Within r2SCAN, the O<sub>N</sub> defect in rhombohedral Zr<sub>3</sub>N<sub>2</sub> (R-3c, #167) (1 out of 12) is found to have a unit-cell parameter a of 5.649 Å, a c lattice constant of 15.71 Å, an avg. dopant–NN distance (6 neighbors) of 2.308 Å and a ΔV/V (per-atom volumes) of -0.064 %. monoclinic LiSbSe<sub>2</sub> (P2<sub>1</sub>/m, #11) was studied in PBE, where its unit-cell parameter a equals 5.796 Å, its b-axis length equals 5.746 Å and its c lattice constant equals 5.948 Å. Within PBEsol, the Sb<sub>Pb</sub> defect in rhombohedral PbCdS<sub>2</sub> (R-3m, #166) (1 out of 7) is found to have a unit-cell parameter a of 3.994 Å, a c lattice constant of 19.49 Å, an avg. dopant–NN distance (6 neighbors) of 2.799 Å and a ΔV/V (per-atom volumes) of -0.556 %. Within PBE, the As<sub>Si</sub> defect (next to 5 Si and 5 Ti) in monoclinic ordered TiGe<sub>0.5</sub>Si<sub>1.5</sub> (C2, #5) (8.33% As doping) is found to have a unit-cell parameter a of 4.880 Å, a b-axis length of 8.390 Å, a c lattice constant of 4.969 Å, an avg. dopant–NN distance (10 neighbors) of 2.747 Å and a ΔV/V (per-atom volumes) of 0.723 %. tetragonal Be<sub>3</sub>Ni (I4/mmm, #139) was studied in PBEsol, where its unit-cell parameter a equals 3.137 Å, its c lattice constant equals 6.811 Å, its density equals 4.248 g/cc, its average nearest-neighbor distance ⟨d<sub>NN</sub>⟩ equals 2.218 Å and its smallest interatomic separation equals 2.218 Å. Within rVV10, the In<sub>Ge</sub> defect in trigonal Sc<sub>2</sub>Ge<sub>2</sub>Te<sub>5</sub> (P-3m1, #164) (1 out of 8) is found to have a unit-cell parameter a of 4.239 Å, a c lattice constant of 17.32 Å, an avg. dopant–NN distance (6 neighbors) of 3.127 Å and a ΔV/V (per-atom volumes) of 0.656 %. Cd substituting for In in Cu2InAlO4 (R-3m) (1 in 4) was studied in PBEsol, where its unit-cell parameter a equals 3.064 Å, its c lattice constant equals 34.71 Å, its avg. dopant–NN distance (6 neighbors) equals 2.212 Å and its ΔV/V (per-atom volumes) equals -0.025 %. Sr3ZrSn2O9 (Cmmm) was studied in PBEsol, where its unit-cell parameter a equals 5.770 Å, its b-axis length equals 17.31 Å, its c lattice constant equals 4.102 Å, its density equals 5.962 g/cc, its average nearest-neighbor distance ⟨d<sub>NN</sub>⟩ equals 2.195 Å and its mean interatomic distance between tin and its 6 nearest neighbouring atoms equals 2.038 Å. Within PBEsol, tetragonal lead(IV) sulfide (I4/mcm, #140) is found to have a unit-cell parameter a of 6.071 Å, a c lattice constant of 7.467 Å, a density of 6.548 g/cc, an average nearest-neighbor distance ⟨d<sub>NN</sub>⟩ of 2.404 Å and a smallest interatomic separation of 2.080 Å. tetragonal ordered AlP<sub>0.5</sub>Sb<sub>0.5</sub> (P-4m2, #115) was studied in PBEsol, where its unit-cell parameter a equals 4.102 Å and its c lattice constant equals 5.821 Å. The Sb<sub>Zr</sub> defect (site 1 of 2) in orthorhombic ordered Hf<sub>0.25</sub>Zr<sub>0.75</sub>O<sub>2</sub> (Pmm2, #25) (1 out of 6) was studied in PBE, where its unit-cell parameter a equals 3.603 Å, its b-axis length equals 7.316 Å, its c lattice constant equals 5.321 Å, its avg. dopant–NN distance (4 neighbors) equals 2.114 Å and its ΔV/V (per-atom volumes) equals 1.926 %. ilmenite-type cobalt titanate was studied in PBEsol, where its unit-cell parameter a equals 4.996 Å, its c lattice constant equals 13.82 Å, its density equals 5.161 g/cc, its average nearest-neighbor distance ⟨d<sub>NN</sub>⟩ equals 1.908 Å and its mean interatomic distance between titanium and its 6 nearest neighbouring atoms equals 1.981 Å. Experimentally, CoTiO3 (R-3) has a = 5.066, c = 13.918 Å (ilmenite type, 298 K, X-ray diffraction) and a density of 5 g/cm³. Within r2SCAN, β-gallium oxide is found to have a unit-cell parameter a of 12.28 Å, a b-axis length of 3.048 Å, a c lattice constant of 5.827 Å, a density of 5.877 g/cc, an average nearest-neighbor distance ⟨d<sub>NN</sub>⟩ of 1.868 Å and a lattice angle β of the conventional cell of 103.8 °. In experiments on it, a = 4.982, c = 13.433 Å (298 K, on the paper's own axes) and the density is 5.88 g/cm³ (β, X-ray density). monoclinic Ge<sub>4</sub>S<sub>2</sub>SeTe (Pm, #6) was studied in rev-vdW-DF2, where its unit-cell parameter a equals 4.450 Å, its b-axis length equals 3.866 Å, its c lattice constant equals 10.95 Å and its lattice angle β of the conventional cell equals 90.19 °. Within PBE+D3(BJ), orthorhombic phosphorus (Cmce, #64) is found to have a unit-cell parameter a of 3.324 Å, a b-axis length of 10.19 Å and a c lattice constant of 4.161 Å. In the lab, P (Cmce) shows a = 3.316, b = 10.484, c = 4.379 Å (293 K, diffraction, on the paper's own axes). Within rVV10, In at the Mo position (InMo) (next to 2 S and 4 Te) in Mo2SSeTe2 (No. 8) (25% In) is found to have a unit-cell parameter a of 28.21 Å, a b-axis length of 3.482 Å, a c lattice constant of 6.061 Å, an avg. dopant–NN distance (6 neighbors) of 2.822 Å and a ΔV/V (per-atom volumes) of 5.332 %. monoclinic ordered GaSe<sub>0.75</sub>S<sub>0.25</sub> (Cm, #8) was studied in r2SCAN+D3(BJ), where its unit-cell parameter a equals 16.06 Å, its b-axis length equals 3.711 Å, its c lattice constant equals 6.423 Å, its density equals 4.797 g/cc, its average nearest-neighbor distance ⟨d<sub>NN</sub>⟩ equals 2.405 Å and its lattice angle β of the conventional cell equals 97.57 °. The La<sub>Y</sub> defect in cubic Na<sub>3</sub>CaYSe<sub>4</sub> (P-43m, #215) (1 out of 4) was studied in PBEsol, where its unit-cell parameter a equals 6.512 Å, its avg. dopant–NN distance (4 neighbors) equals 2.913 Å and its ΔV/V (per-atom volumes) equals 1.414 %. Cd2Zn3S5 (Cm) was studied in PBE, where its unit-cell parameter a equals 6.882 Å, its b-axis length equals 3.973 Å and its c lattice constant equals 16.58 Å. Within PBE, the O<sub>N</sub> defect in hexagonal zirconium nitride (P6<sub>3</sub>/mmc, #194) (1 out of 18) is found to have a unit-cell parameter a of 3.191 Å, a c lattice constant of 5.505 Å, an avg. dopant–NN distance (6 neighbors) of 2.336 Å and a ΔV/V (per-atom volumes) of 0.044 %. Sb substituting for Nb in NbWS4 (P-6m2) (1 in 4) was studied in PBE+D3(BJ), where its unit-cell parameter a equals 3.261 Å, its c lattice constant equals 12.03 Å, its avg. dopant–NN distance (6 neighbors) equals 2.588 Å and its ΔV/V (per-atom volumes) equals 2.699 %. cubic niobium carbide was studied in LDA, where its unit-cell parameter a equals 4.430 Å, its density equals 8.018 g/cc, its average nearest-neighbor distance ⟨d<sub>NN</sub>⟩ equals 2.215 Å and its smallest interatomic separation equals 2.215 Å. Experiment gives it a = 4.47 Å (fcc, 298 K) and a density of 7.78 g/cm³ (theoretical density). Within PBEsol, the As<sub>S</sub> defect in cubic CuTi<sub>2</sub>S<sub>4</sub> (12.5% As doping) is found to have a unit-cell parameter a of 9.933 Å, an avg. dopant–NN distance (4 neighbors) of 2.458 Å and a ΔV/V (per-atom volumes) of 1.800 %. Within PBEsol, trigonal CdHgSTe (P3m1, #156) (ε<sub>biaxial</sub> = +0.8%, strain plane (0001) in the ordered-cell basis) is found to have a unit-cell parameter a of 4.408 Å and a c lattice constant of 7.125 Å. As substituting for Ge (site 1 of 5) in Mo4Ge5Si3 (Pm) (20% As) was studied in PBEsol, where its unit-cell parameter a equals 6.288 Å, its b-axis length equals 3.371 Å, its c lattice constant equals 8.487 Å, its avg. dopant–NN distance (10 neighbors) equals 2.771 Å and its ΔV/V (per-atom volumes) equals 0.386 %. The O<sub>N</sub> defect in tetragonal Mg<sub>6</sub>N<sub>2</sub>PSb (P4/mmm, #123) (10% O doping) was studied in PBEsol, where its unit-cell parameter a equals 4.250 Å, its c lattice constant equals 8.499 Å, its avg. dopant–NN distance (6 neighbors) equals 2.164 Å and its ΔV/V (per-atom volumes) equals 0.194 %. Within r2SCAN, SnSi3Ge4 (P-43m) is found to have a unit-cell parameter a of 5.684 Å. orthorhombic ordered Sn<sub>0.5</sub>Si<sub>0.5</sub>O<sub>2</sub> (C222<sub>1</sub>, #20) was studied in PBE, where its unit-cell parameter a equals 7.432 Å, its b-axis length equals 7.442 Å and its c lattice constant equals 7.571 Å. Within PBE, LaAl2Ge2 (P-3m1) is found to have a unit-cell parameter a of 4.347 Å, a c lattice constant of 7.001 Å, a density of 4.901 g/cc, an average nearest-neighbor distance ⟨d<sub>NN</sub>⟩ of 2.696 Å and a smallest interatomic separation of 2.584 Å. Experiment gives it a = 4.297, c = 7.013 Å (powder, X-ray diffraction). The Te<sub>Se</sub> defect (site 5 of 7) in trigonal Nb<sub>2</sub>Mo<sub>2</sub>SSe<sub>7</sub> (P3m1, #156) (1 out of 21) was studied in PBE+D3(BJ), where its unit-cell parameter a equals 3.344 Å, its c lattice constant equals 25.17 Å, its avg. dopant–NN distance (3 neighbors) equals 2.713 Å and its ΔV/V (per-atom volumes) equals 0.880 %. Within r2SCAN, Si substituting for N (next to 6 In) in YIn3N4 (Pm-3m) (1 in 16) is found to have a unit-cell parameter a of 4.802 Å, an avg. dopant–NN distance (6 neighbors) of 2.566 Å and a ΔV/V (per-atom volumes) of 4.497 %. The Pb<sub>In</sub> defect in rhombohedral indium fluoride (R-3c, #167) (1 out of 8) was studied in r2SCAN, where its unit-cell parameter a equals 5.255 Å, its c lattice constant equals 14.91 Å, its avg. dopant–NN distance (6 neighbors) equals 2.231 Å and its ΔV/V (per-atom volumes) equals 1.411 %.